HSE06 predicts that tetragonal Rh₃Hf₂Sc (P4/mmm, No. 123) has a calculated electronic band gap of 0.00 eV. HSE06 predicts that tetragonal Pt₂Nb (I4/mmm, No. 139) has a calculated electronic band gap of 0.00 eV. HSE06 gives tetragonal GaAlSe₅ (I-4, No. 82) a calculated electronic band gap of 2.45 eV. r2SCAN gives Ru2Cu2Zn3Cd (Fmmm) (+2% biaxial strain in the (001) plane, other dimensions held) a calculated electronic band gap of 0.00 eV. HSE06 gives cubic Ca₃SbCl₃ (Pm-3m, No. 221) a calculated electronic band gap of 2.75 eV. PBEsol gives orthorhombic Ta₂GeSi₃ (Amm2, No. 38) a calculated electronic band gap of 0.00 eV. In the lab, TaGe0.5Si1.5 (alloy) shows a band gap of 0 eV (metallic, no gap). GW (G₀W₀@HSE06) predicts that cubic PdYAs (F-43m, No. 216) has a calculated electronic band gap of 0.75 eV. RS-DDH gives ZnO2 (Pa-3) (+3% biaxial strain in the (001) plane, other dimensions held) a calculated electronic band gap of 5.10 eV. As measured, ZnO2 (Pa-3) has a band gap of 4.6 eV (nanostructure, optical absorption). HSE12s gives rhombohedral Ag₂MgBa (R-3m, No. 166) a calculated electronic band gap of 0.00 eV. HSE06 predicts that orthorhombic Ga₂InP₂Sb (Imm2, No. 44) has a calculated electronic band gap of 0.81 eV. HSE06 gives monoclinic SnCdCu₂STe₃ (Cm, No. 8) (P = 1.5 GPa) a calculated electronic band gap of 0.84 eV. LDA gives monoclinic AlIn₃As₄ (Pm, No. 6) (remark: doubtful: the result may owe much to the strain of another method's geometry) a calculated electronic band gap of 0.00 eV.